Computed values

PBEsol predicts that Cd$_{3}$Mg$_{2}$S$_{5}$ (Imm2, orthorhombic) (+1% biaxial strain in the (100) plane) has an energy relative to the unstrained cell of 1.322 meV/atom and a mean in-plane stress, positive in tension of 0.893 GPa.

DD-r²SCANH gives CdGeN$_{2}$ (I$\bar{4}$2d, tetragonal) a calculated smallest direct gap of 2.141 eV.

HSE06 gives Cu$_{9}$Au$_{2}$Pd (P$\bar{3}$m1, trigonal) an energy of formation of -0.1 eV/atom.

DD-r²SCANH predicts that skippenite (Bi$_{2}$Se$_{2}$Te) (R$\bar{3}$m, rhombohedral) (+1.5% biaxial strain in the (0001) plane, other dimensions held) has a calculated smallest direct gap of 1.202 eV. When unstrained Bi2Se2Te (alloy, R-3m) is measured, the band gap is 0.25 eV (ARPES at 10-80 K).

r²SCAN gives Al4P2AsSb (Amm2) a volume of 23 Å³/atom.

PET-MAD-S 1.6 (machine-learned potential) predicts that Sr2AgAu4Sb3 (P-4m2) (remark: without LO-TO splitting) has a top optical phonon of 177 cm-1.

r²SCAN gives Mg$_{2}$SrPAs (Cm, monoclinic) a mean electronic relative permittivity of 7.123 and a long-wavelength refractive index (mean over directions) of 2.669.

PBEsol predicts that SrMgAu2 (P4/mmm) has an elastic constant C33 of 118.8 GPa, an elastic constant C44 of 25.55 GPa, a Drude plasma energy (mean over directions) of 6.372 eV, a Drude plasma energy (in the basal plane) of 6.490 eV, a Drude plasma energy (along c) of 6.128 eV and a resistivity times mean free path, ρλ (mean over directions) of 11.01 10⁻¹⁶ Ω m².

MEAM (force field) gives Co3Ni (Pm-3m) (at 4.5 GPa) a lowest optical phonon at the zone centre (negative if imaginary) of 215.2 cm⁻¹.

r²SCAN gives Al$_{2}$SSe$_{2}$ (Cc, monoclinic) (-1% biaxial strain in the (010) plane) a lattice constant a of 11.54 Å, a lattice constant b of 6.681 Å, a lattice constant c of 7.288 Å, a density of 3.373 g/cm³, a mean distance to the nearest neighbour of 2.278 Å and a shortest distance from Se to its first shell of neighbours of 2.415 Å.

PBEsol predicts that Zn$_{2}$MgS$_{2}$Se (I$\bar{4}$m2, tetragonal) has a mean electron mass of 0.17 m_e.

r²SCAN+D3(BJ) predicts that MoTiTaS$_{6}$ (P3m1, trigonal) has a density of 5.104 g/cm³, a mean distance to the nearest neighbour of 2.431 Å, a lattice constant a of 3.272 Å, a lattice constant c of 18.14 Å and a mean distance from the Ta site to its 6 nearest neighbours of 2.454 Å.

r²SCAN+D3(BJ) predicts that MnPbBr$_{2}$I$_{2}$ (C2/m, monoclinic) (on the lattice of PbCdBr2I2) (remark: without LO-TO splitting) has a top optical phonon of 159 cm-1.

PBEsol gives ZnSrC$_{2}$O$_{6}$ (R$\bar{3}$, rhombohedral) an elastic Debye temperature of 417.4 K.

r²SCAN predicts that In$_{2}$HgCu$_{2}$Se$_{5}$ (Cm, monoclinic) has a highest zone-centre vibration of the computed cell of 222.3 cm⁻¹.

MACE-MPA-0 (machine-learned potential) gives Ti$_{4}$GeSi$_{7}$ (P4mm, tetragonal) an energy of formation of -0.4 eV/atom.